{"compound": "Fe2PtPdNi4", "space_group": "Pmmm", "system": "+1% biaxial strain in the (001) plane", "method": "PBEsol", "magnetic moment [μB per atom]": 1.17}
{"compound": "Fe2Co3Pt3", "space_group": "P-4m2", "system": "on the lattice of Fe2Co3Ni3", "method": "PBE", "magnetic moment [μB per atom]": 1.20}
{"compound": "MoVSe₄", "space_group": "P2₁/m, #11", "method": "rev-vdW-DF2", "magnetic moment [μB per atom]": 0.09}
{"compound": "Mn₂ZnS₄", "space_group": "Fd-3m, #227", "method": "PBEsol", "magnetic moment [μB per atom]": 0.59}
{"compound": "C14 Laves phase Fe₂Ti", "space_group": "P6₃/mmc, #194", "system": "under uniaxial strain of +3.6% in the [0001] direction", "method": "PBEsol", "remark": "doubtful", "magnetic moment [μB per atom]": 0.92}
{"compound": "Zn₂FeCr", "space_group": "P4/mmm, #123", "method": "PBEsol", "remark": "not the ground state", "magnetic moment [μB per atom]": 1.26}
{"compound": "FeMn₃La₄Si₄", "space_group": "I-42m, #121", "method": "PBE", "magnetic moment [μB per atom]": 0.41}
{"compound": "FeMnGe", "space_group": "P6₃/mmc, #194", "system": "-1% biaxial strain parallel to (0001)", "method": "LAK", "magnetic moment [μB per atom]": 1.79}
{"compound": "perovskite TiEuO₃", "space_group": "Pm-3m, #221", "system": "under uniaxial strain of +2% in the [110] direction", "method": "PBE", "magnetic moment [μB per atom]": 1.37, "experiment": "unstrained TiEuO3 (perovskite, slightly tetragonal at low temperature, I4/mcm): saturation moment per atom 1.346 μB (powder, SQUID magnetometry)"}
{"compound": "Co6PdGaN2", "space_group": "P4/mmm", "system": "+4.5% shear strain between [110] and [001]", "method": "PBE", "magnetic moment [μB per atom]": 0.70}
{"compound": "AlFeNP", "space_group": "P3m1, #156", "method": "PBE", "remark": "not the ground state", "magnetic moment [μB per atom]": 0.93}
{"compound": "Ag₂MnLa", "space_group": "P4/mmm, #123", "method": "LDA (VWN)", "magnetic moment [μB per atom]": 1.02}